Simulation summary

Within hybrid DFT (HSE06), GaInS2 (space group R-3m) is found to have a calculated minimum direct band gap of 1.657 eV.

C18H12N6NiS4 (space group P-1) (at 1 GPa) was studied in r2SCAN+D3(BJ), where its atomic volume equals 12 Å^3/atom. Experiment gives C18H12N6NiS4 (P-1) at ambient pressure a volume of 12.39 Å³/atom (15 K, diffraction).

Within hybrid DFT (HSE06), CdZn4S2Se3 (space group Imm2) (-3% (100) biaxial strain) is found to have a cell length a of 4.101 Å, a unit-cell parameter b of 3.895 Å, a length of lattice vector c of 27.67 Å, a density ρ of 5.071 g/cm^3, an average nearest-neighbour interatomic distance of 2.398 Å and a shortest Se–neighbor distance in the first coordination shell of 2.422 Å.

Within PET-OMat-S (machine-learned potential), BaSrY2O5 (space group P-1) (-1.5% (001) biaxial strain) is found to have an energy difference ΔE with respect to the unstrained lattice of 3.496 meV/atom and a direction-averaged in-plane stress σ_ip (positive for tension) of -2.226 GPa.